Simulation summary

Task: estimate the PBEsol result for Pt6CoNiSi8 (Cm) (+1% biaxial strain in the (001) plane).
Answer: mean atomic volume 14 Å³ per atom

Q: What does WC give for CrW2NbC4 (Pmm2)?
A: The mean density of states in a window of roughly ±0.2 eV centred on E_F is 0.370 states/eV per atom.

Task: estimate the PBEsol result for LiTiO3 (P4mm).
Answer: mean density of states in a window of roughly ±0.2 eV centred on E_F 0.498 states/eV per atom

Task: estimate the PBEsol result for ordered CdSe0.25Te0.75 (P3m1) (-2% biaxial strain in the (0001) plane).
Answer: strain energy per atom 6.652 meV/atom and average in-plane stress (tensile positive) -1.538 GPa

Q: What does PET-OMat-S (machine-learned potential) give for Ti4Pt3CoSi8 (Pm)?
A: The K_0 is 135 GPa.

Q: What does PBE give for a 2D sheet of ReSTe?
A: The mean density of states in a window of roughly ±0.2 eV centred on E_F is 0.869 states/eV per atom and the average in-plane Young's modulus Y_2D is 77.20 N/m.

Task: estimate the PET-OMAD-S (machine-learned potential) result for SnGeSc4Te8 (C222) (+1% biaxial strain in the (001) plane).
Answer: strain energy per atom 1.587 meV/atom and average in-plane stress (tensile positive) 0.869 GPa

Task: estimate the r2SCAN result for Ti3NbC4 (P-43m) (+2% uniaxial strain along [110]).
Answer: mean density of states in a window of roughly ±0.2 eV centred on E_F 0.389 states/eV per atom

Task: estimate the PET-OMat-S (machine-learned potential) result for BaSrF4 (Pmn21) (+2.4% shear strain between [010] and [100]).
Answer: strain energy per atom 0.796 meV/atom and shear stress 0.612 GPa

Task: estimate the PBEsol result for AgMn4O8 (R-3m) (+1.6% uniaxial strain along [11-20]) (remark: doubtful).
Answer: mean density of states in a window of roughly ±0.4 eV centred on E_F 0.332 states/eV per atom and spin polarisation in the vicinity of the Fermi level -94.75 %

Task: estimate the PBE result for ordered Ba0.5Ca0.5ZrO3 (Fm-3m).
Answer: mean atomic volume 15 Å³ per atom

Task: estimate the RPBE result for Ba2AlTaO6 (Fm-3m) (started as C2/m).
Answer: energy relative to the Fm-3m phase 0.01 meV/atom, ν (Hill average) 0.240, longitudinal acoustic velocity (polycrystalline average) 6.140 km s⁻¹, speed of sound (shear waves, polycrystal) 3.592 km s⁻¹ and Debye temperature (elastic) 501.0 K

Q: What does PBEsol give for Zn4S3O (Cm) (-2.4% biaxial strain in the (010) plane)?
A: The first-shell O bond distance (max.) is 2.115 angstrom and the strain perpendicular to the (010) plane is 2.413 %.

Task: estimate the r²SCAN+rVV10 result for Zr2Si4C5Ge (P3m1).
Answer: calculated E_gap 0.0 eV

Q: What does vdW-DF-C09 give for Ni3Ag2Cu3Al4 (P3m1) (remark: doubtful: it includes the strain energy of another functional's geometry)?
A: The formation energy from the elements is -0.2 eV per atom.

Task: estimate the PBE+U result for RbFeMo2O8 (P-3m1).
Answer: magnetic moment per atom 0.4 μ_B/atom

Task: estimate the PBEsol result for Ge7Si (Cm) (remark: doubtful).
Answer: mean density of states in a window of roughly ±0.2 eV centred on E_F 0.029 states/eV per atom

Q: What does SevenNet-l3i5+D3(BJ) (machine-learned potential) give for KNaFeF4 (I4mm) (-1% uniaxial strain along [001])?
A: The strain energy per atom is 0.352 meV/atom and the σ_uniaxial (tensile > 0) is -0.751 GPa.

Q: What does r2SCAN give for HfTi2VO8 (Pmmm) (+1.8% shear strain between [010] and [001])?
A: The magnetic moment per atom is 0.1 μ_B/atom.

Q: What does r2SCAN give for ordered Zr0.5Ti0.5N (C2/m) (-3% uniaxial strain along [001])?
A: The unit-cell parameter a is 13.71 angstrom, the unit-cell edge length b is 3.167 angstrom, the unit cell dimension c is 6.068 angstrom, the crystallographic density D_x is 6.484 g/cc, the avg. NN distance r_NN is 2.162 angstrom and the shortest Ti–neighbor distance in the first coordination shell is 2.119 angstrom.

Task: estimate the LDA result for ordered GeS0.125Se0.875 (Pm) (+2.4% biaxial strain in the (001) plane).
Answer: calculated E_gap 0.6 eV

Task: estimate the PBE+D3(BJ) result for BiSb (Fm-3m) (remark: doubtful).
Answer: mean density of states in a window of roughly ±0.2 eV centred on E_F 0.191 states/eV per atom

Q: What does PBE give for NaFe2O3 (P-3m1) (+1.5% uniaxial strain along [1-100], other dimensions held) (remark: not the ground state)?
A: The largest atomic spin magnetic moment is 3.643 Bohr magnetons, the strain energy per atom is 1.658 meV/atom and the σ_uniaxial (tensile > 0) is 3.224 GPa.

Q: What does LDA give for ordered MoS0.25Se0.25Te1.5 (Pm) (remark: doubtful: it includes the strain energy of another functional's geometry)?
A: The formation energy from the elements is -0.4 eV per atom.

Q: What does r2SCAN give for wurtzite AlN (P63mc) (+1.5% biaxial strain in the (0001) plane)?
A: The unit-cell parameter a is 3.153 angstrom, the unit cell dimension c is 4.936 angstrom, the crystallographic density D_x is 3.203 g/cc, the avg. NN distance r_NN is 1.904 angstrom, the shortest N–neighbor distance in the first coordination shell is 1.904 angstrom and the first-shell N bond distance (max.) is 1.906 angstrom.
In experiments on unstrained AlN (point group 6mm, P63mc), the density is 3.26 g/cm³. In experiments on unstrained AlN (wurtzite, P63mc), a = 3.11, c = 4.98 Å (298 K, ultrafine powder, X-ray diffraction).

Q: What does AM05 give for R8 Ge (R-3)?
A: The mean atomic volume is 20 Å³ per atom.
As measured, Ge (Fd-3m) has a volume of 22.64 Å³/atom (298 K, diffraction).

Q: What does LDA give for In4Ga2P3Sb3 (Cm) (+1.6% biaxial strain in the (001) plane)?
A: The strain energy per atom is 4.140 meV/atom and the average in-plane stress (tensile positive) is 1.500 GPa.

Q: What does r2SCAN give for CdSnMgO3 (Pmm2)?
A: The CBM effective mass is 0.40 m_0.

Task: estimate the r2SCAN result for alpha-CaF2 (-0.5% biaxial strain in the (111) plane).
Answer: lowest zone-centre optic mode frequency (negative when imaginary) 258.2 1/cm and ε_∞ (isotropic average) 2.196
Experiment gives unstrained CaF2 (Fm-3m) an electronic permittivity of 2.06.

Q: What does SevenNet-0 (machine-learned potential) give for PbSb2Te4 (I-4m2) (remark: without LO-TO splitting)?
A: The highest optical phonon frequency at Γ is 100 1/cm.

Q: What does GFN1-xTB (tight binding) give for SnGeSi10 (Cm) (+2.25% shear strain between [001] and [010])?
A: The strain energy per atom is 1.498 meV/atom and the shear stress is 0.936 GPa.

Q: What does HSE06 give for ordered Zn0.5Hg0.5S0.5Te0.5 (R3m)?
A: The calculated E_gap is 0.5 eV.